According to PBEsol, GeTiO4 [P312] (-0.5% biaxial strain in the (0001) plane) has a volume of 21.2 Å³/atom. According to PET-OMat-S (machine-learned potential), MnFeCo2Ni4 [Pmm2, no. 25] (remark: without LO-TO splitting) has a top optical phonon of 281 cm-1. At the PBEsol level, Na3Co3GeO8 [P2/m] (remark: doubtful) shows a theoretical smallest direct gap of 0.920 eV. At the PBEsol level, Ta2O5 [Pmm2, no. 25] (under uniaxial strain of -1.5% in the [100] direction) shows a hole mass (harmonic mean over directions) of 1.872 m_e. According to PBE, HfZr2TiO8 [Cmmm] (-3% biaxial strain in the (001) plane) has an energy relative to the unstrained cell of 25.16 meV/atom and a mean in-plane stress, positive in tension of -10.92 GPa. At the MACE-MPA-0+D3(BJ) (machine-learned potential) level, BiInGa2O6 [R3, no. 146] shows a lowest optical phonon at the zone centre (negative if imaginary) of 115.2 cm⁻¹. At the PBE level, SnSi4C5 [I-4m2, no. 119] (remark: doubtful: it includes the strain energy of another functional's geometry) shows an energy of formation of 0.03 eV/atom. According to HSE06, Ga8P3NAs4 [R3m] (-0.75% biaxial strain in the (0001) plane) (remark: doubtful: it includes the strain energy of another functional's geometry) has an energy relative to the unstrained cell of 3.176 meV/atom. At the PBEsol level, TaNb2PO10 [P4mm, no. 99] shows an energy of formation of -2.44 eV/atom. According to r2SCAN, TiWVC2 [R3m, no. 160] has a density of 9.149 g/cm³, a mean distance to the nearest neighbour of 2.094 Å, a lattice constant a of 3.011 Å, a lattice constant c of 21.27 Å and a mean distance from the V site to its 6 nearest neighbours of 2.113 Å. At the PBE level, PdNi3Si2 [P-3m1, no. 164] (external pressure of 3 GPa) shows a density of states within about 0.2 eV of the Fermi level of 0.546 states/eV per atom. According to PBE+U, GdMn4In4Al4 [I4/mmm, no. 139] has a net moment of 0.19 μB/atom. According to PBEsol, LaYSc2O6 [P-3m1, no. 164] (+5.4% shear deformation between [11-20] and [0001]) has a mean electron mass of 0.95 m_e. According to PET-OMat-S (machine-learned potential), Hf2ZrTiO8 [Cm] (+3% uniaxial strain along [001], other dimensions held) has an energy relative to the unstrained cell of 11.86 meV/atom and a uniaxial stress, positive in tension of 8.604 GPa. At the HSE06@PBE level, Ca3CdO4 [P4/mmm, no. 123] shows a theoretical band gap of 3.21 eV. According to PBE, Hf5TiC2N4 [P-3m1] has a theoretical band gap of 0.00 eV. According to HSE06, a sheet of GeSSe (-1.6% biaxial strain in its plane) (remark: doubtful: the step to a band edge, which was taken from another method's bands, may not hold here) has an ionization energy of 5.68 eV. At the PET-OMat-S (machine-learned potential) level, BiAlO3 [R3m, no. 160] ((0001) in-plane biaxial strain of +1%) shows a volume of 11.7 Å³/atom. At the PBEsol level, a sheet of WMoS4 (+2% biaxial strain in its plane) (remark: without LO-TO splitting) shows a top optical phonon of 450 cm-1. According to PET-MAD-S 1.6 (machine-learned potential), Ge2Sn5C [Pm] has an energy of formation of 0.39 eV/atom. At the MACE-MPA-0 (machine-learned potential) level, SiGe [Pm, no. 6] shows an energy of formation of 0.01 eV/atom. At the PET-OMAD-S (machine-learned potential) level, InAl3N4 [Cm, no. 8] (under uniaxial strain of +1% in the [001] direction) shows a volume of 11.7 Å³/atom. According to LDA, Ni2AgCu3 [Pm, no. 6] ((001) in-plane biaxial strain of -1.2%) has a volume of 11.3 Å³/atom. According to LDA, 4H-SiC ((0001) in-plane biaxial strain of +2%) has a volume of 10.4 Å³/atom. In experiments on unstrained SiC (R3m), the volume is 10.36 Å³/atom (diffraction). At the PBE+D3(BJ) level, HfZrS4 [P2/m, no. 10] ((100) in-plane biaxial strain of +2%) (remark: doubtful) shows a mean electronic relative permittivity of 9.043 and a long-wavelength refractive index (mean over directions) of 3.007. At the PBE level, cubic BaSnO3 (initially P4mm) (remark: doubtful) shows a shear modulus (Hill average) of 86.28 GPa, a Young's modulus (Hill average) of 208.5 GPa, an elastic constant C11 of 226.0 GPa, an elastic constant C12 of 65.69 GPa, an elastic constant C44 of 90.63 GPa and a Poisson's ratio (Hill average) of 0.208. Experimentally, it has a shear modulus of 99.9 GPa (polycrystal, 95% dense, ultrasonic pulse-echo), a Young's modulus of 244 GPa (ceramic, 298 K, 95% dense) and a Poisson's ratio of 0.22 (ceramic, 298 K, 95% dense, derived from measured E and G). At the r2SCAN level, MgCd2Zn3O6 [Cm, no. 8] ((100) in-plane biaxial strain of +3.6%) shows a lattice constant a of 11.91 Å, a lattice constant b of 3.462 Å, a lattice constant c of 8.219 Å, a density of 5.513 g/cm³, a mean distance to the nearest neighbour of 2.026 Å and a shortest distance from Cd to its first shell of neighbours of 2.188 Å. At the PET-OMat-S (machine-learned potential) level, CeCo3Ag2 [P6/mmm, no. 191] shows a volume of 16.8 Å³/atom. At the PBEsol level, LiTaO3 [R-3c, no. 167] shows a hole mass (harmonic mean over directions) of 1.698 m_e. At the RPBE level, RhNi2Al3 [P-3m1] shows a volume of 13.0 Å³/atom. At the PBE level, T′-Pr2CuO4 [I4/mmm, no. 139] ((001) in-plane biaxial strain of +0.8%) shows a net moment of 0.50 μB/atom. At the PBE+D3(BJ) level, 3R-WS2 ((10-10) in-plane biaxial strain of +2%) shows an energy relative to the unstrained cell of 6.446 meV/atom and a mean in-plane stress, positive in tension of 2.819 GPa.